MgSbSe2Cl (P21/m)
functional: HSE06+D3
calculated band gap Eg: 1.98 eV

BeO (F-43m)
functional: r²SCAN, at 300 K with vibrations
r2SCAN volume at 300 K including vibrational effects: 6.95 Å³/atom
measured: BeO (P63mc): volume 6.90 Å³/atom (diffraction)

cinnabar (HgS)
functional: r²SCAN+rVV10
net magnetic moment μ: 0.00 μB per atom

Ag2ZnSiO4 (Pc)
functional: r2SCAN
crystal density: 5.97 g/cm³
decomposition energy (negative if stable): 15 meV atom⁻¹
E_coh per atom: 4.51 eV per atom

Cu4Si2SeS5 (P1)
functional: r2SCAN
shear elastic modulus: 38 GPa
Young modulus: 99 GPa

Y5Si3N9 (Cmce)
functional: HSE06
calculated band gap Eg: 3.02 eV

Ga2Ge3O9 (Cm), temperature: 300
functional: HSE06
lattice thermal conductivity (LTC) along the highest-LTC direction, HSE06-BTE, 300 K: 31.57 W/(m K)
average isotopically pure lattice thermal conductivity at 300 K (BTE, HSE06): 19.45 W/(m K)
HSE06-BTE ratio of four-phonon to total scattering for heat-conducting modes at T = 300 K: 4.1 %
cutoff MFP giving half of the total lattice thermal conductivity at 300 K by the BTE with the HSE06 hybrid functional: 57.1 nm
κph(300 K) along a from HSE06 Boltzmann transport calculations: 10.13 W/(m K)
BTE-calculated LTC along the b axis at 300 K using HSE06: 31.57 W/(m K)

RuTe2 (P-31m)
functional: r2SCAN
bulk modulus B: 107 GPa

K2HgGeTe4 (I-42m), temperature: 300
functional: r2SCAN
max. principal κL (300 K, BTE, r2SCAN): 0.96 W/(m K)
r2SCAN-BTE orientationally averaged lattice thermal conductivity at 300 K in the isotopically pure limit: 0.60 W/(m K)
proportion of heat-carrying phonon scattering due to four-phonon interactions in an r2SCAN BTE calculation at 300 K: 15.8 %
MFP below which phonons contribute 50% of κ_lat at 300 K (r²SCAN, BTE): 10.3 nm
lattice contribution to the thermal conductivity along a at 300 K (Boltzmann transport, r2SCAN functional): 0.41 W/(m K)
b-axis κl at T = 300 K obtained by solving the BTE with the r²SCAN functional: 0.41 W/(m K)

AlVO3 (R3c)
functional: r²SCAN+U
mean atomic volume: 9.3 Å³/atom

BaMg5As4 (P-3m1)
functional: r2SCAN
mean atomic volume: 23.9 Å³/atom

BaRuO4 (P2_1/c)
functional: HSE06, on the structure from r²SCAN, of the electrons alone, at long wavelengths
linear birefringence: 0.103
n: 1.867

Co2Sn5 (C2/c)
functional: r2SCAN
calculated band gap Eg: 0.00 eV

Cu2CdSnSe2S2 (C2)
functional: r2SCAN
max. principal κL (300 K, BTE, r2SCAN): 4.54 W/(m K)

Mo3B4 (Immm), spin-orbit: if heavy
functional: anisotropic Eliashberg theory in r²SCAN
superconducting transition temperature from anisotropic Eliashberg theory in r2SCAN, including any correction for spin-orbit coupling: 13.0 K

SmMnSbO (P4/nmm)
functional: r2SCAN
mean atomic volume: 20.4 Å³/atom